Simulation summary

Ga2InLuO6 in P-3m1, no. 164 / DFT (PBEsol) (remark: without LO-TO splitting) / highest zone-center phonon frequency: 681 cm⁻¹
PbGe2SiO8 in Cmm2, no. 35 / PET-OMAD-S (machine-learned potential) (remark: without LO-TO splitting) / highest zone-center phonon frequency: 806 cm⁻¹
Cu4NH in P-43m, no. 215 / PET-OMat-S (machine-learned potential) (remark: without LO-TO splitting) / highest zone-center phonon frequency: 1234 cm⁻¹
AgAu3Pd4 in C2/m, no. 12 / EAM (force field) (remark: without LO-TO splitting) / highest zone-center phonon frequency: 179 cm⁻¹
TaNbSe5 in Imma / MACE-MPA-0 (machine-learned potential) (remark: without LO-TO splitting) / highest zone-center phonon frequency: 243 cm⁻¹
AlSc3N4 in P-43m, no. 215 / SevenNet-0+D3(BJ) (machine-learned potential) (remark: without LO-TO splitting) / highest zone-center phonon frequency: 688 cm⁻¹
WMoO6 in Fm-3m / DFT (PBE) (remark: without LO-TO splitting) / highest zone-center phonon frequency: 1010 cm⁻¹
sulfur (S) in P3_121, no. 152 / DFT (LDA) (remark: doubtful: it relaxed to a cell whose proportions differ from the given one's by over 8%; without LO-TO splitting) / highest zone-center phonon frequency: 438 cm⁻¹ [measured: S (Fddd): highest zone-centre phonon = 477 cm⁻¹ (the highest of the modes with A_g symmetry, below 20 K, by vibrational spectroscopy)]
Pt2PdSi in Pmc21 / PET-OMAD-S (machine-learned potential) (remark: doubtful: the cell's symmetry or starting geometry may have kept it from a lower structure; without LO-TO splitting) / highest zone-center phonon frequency: 431 cm⁻¹
Sn2Co3Ag3 in R3m, no. 160 / SevenNet-l3i5 (machine-learned potential) (remark: without LO-TO splitting) / highest zone-center phonon frequency: 194 cm⁻¹
beryllium (Be) in P6_3/mmc, no. 194, at a pressure of 8 GPa / PET-OMAD-S (machine-learned potential) (remark: without LO-TO splitting) / highest zone-center phonon frequency: 757 cm⁻¹
Sc4Se3S in Pm-3m, no. 221 / DFT (PBE) (remark: without LO-TO splitting) / highest zone-center phonon frequency: 247 cm⁻¹
Ti2O3 in R-3c / GFN1-xTB (tight binding) (remark: without LO-TO splitting) / highest zone-center phonon frequency: 508 cm⁻¹ [measured: highest zone-centre phonon = 564 cm⁻¹ (298 K, Eg mode, Raman)]
CaCu5-type Cu5Sr / PET-OMAD-S (machine-learned potential) (remark: without LO-TO splitting) / highest zone-center phonon frequency: 244 cm⁻¹
AlGaP2 in P3m1, no. 156, ε_[11-20] = -2%, uniaxial / DFT (PBEsol) (remark: without LO-TO splitting) / highest zone-center phonon frequency: 442 cm⁻¹
Zn4S3Te in Cm, no. 8 / MACE-MPA-0 (machine-learned potential) (remark: without LO-TO splitting) / highest zone-center phonon frequency: 284 cm⁻¹
Sn2SrBa3O8 in Amm2, no. 38 / MACE-MPA-0 (machine-learned potential) (remark: without LO-TO splitting) / highest zone-center phonon frequency: 673 cm⁻¹
VWN2 in Pmm2, no. 25 / DFT (PBEsol) (remark: without LO-TO splitting) / highest zone-center phonon frequency: 650 cm⁻¹
wurtzite MgS in P63mc / PET-OMAD-S (machine-learned potential) (remark: without LO-TO splitting) / highest zone-center phonon frequency: 335 cm⁻¹ [measured: MgS (Fm-3m): highest zone-centre phonon = 240 cm⁻¹ (infrared spectroscopy)]
trigonal tellurium, (0001)-plane biaxial strain: +1.5% / PBE+D3(BJ) (remark: without LO-TO splitting) / highest zone-center phonon frequency: 127 cm⁻¹ [measured: unstrained Te (P3221): highest zone-centre phonon = 142 cm⁻¹ (Raman)]
PbPt6Sb in P4/mmm, no. 123 / MACE-MPA-0 (machine-learned potential) (remark: without LO-TO splitting) / highest zone-center phonon frequency: 141 cm⁻¹
Ge3Si3N8 in P-6, no. 174, (0001)-plane biaxial strain: +1.2% / DFT (PBEsol) (remark: without LO-TO splitting) / highest zone-center phonon frequency: 955 cm⁻¹
WMoTe4, sheet, +0.8% biaxial strain in its plane / PET-OMat-S (machine-learned potential) (remark: without LO-TO splitting) / highest zone-center phonon frequency: 279 cm⁻¹
CaZnO2 in P-6m2 / DFT (r2SCAN) (remark: without LO-TO splitting) / highest zone-center phonon frequency: 535 cm⁻¹